strontium nickel tungstate [I4/m]
functional: LDA
ρ<sub>calc</sub>: 7.311 g cm⁻³
average nearest-neighbor distance ⟨d<sub>NN</sub>⟩: 2.050 angstrom
a: 5.456 angstrom
cell parameter along the c axis: 7.839 angstrom
⟨d<sub>NN</sub>⟩ (Ni site, 6-fold coordination): 1.993 angstrom
measured: a = 5.564, c = 7.902 Å (292 K, powder XRD); Sr2NiWO6 (tetragonal double perovskite, I4/m): density = 6.97 g/cm³ (powder, nanostructure, 292 K, X-ray density, nanocrystalline, 49 nm crystallites, XRD Rietveld refinement)

wurtzite cadmium sulfide [P6<sub>3</sub>mc], +2% uniaxial deformation along [11-20]
functional: PBEsol
remark: doubtful
ε<sub>∞</sub> (isotropic average): 6.300
direction-averaged n(0): 2.510
measured: unstrained CdS (P63mc): electronic permittivity = 5.27 (298 K), refractive index = 2.5 (visible spectrum)

FeSi [P213], on the lattice of RuSi
functional: PBE
magnetic moment: 0.52 μB per atom
measured: unstrained FeSi (phase not stated): saturation moment per atom = 0.1 μB (5 K, disordered alloy, per Fe atom, magnetisation measurements)

CrCdSTe [P3m1], +1% uniaxial deformation along [1-100]
functional: PBEsol
mean lateral strain ε<sub>lat</sub>: -0.353 %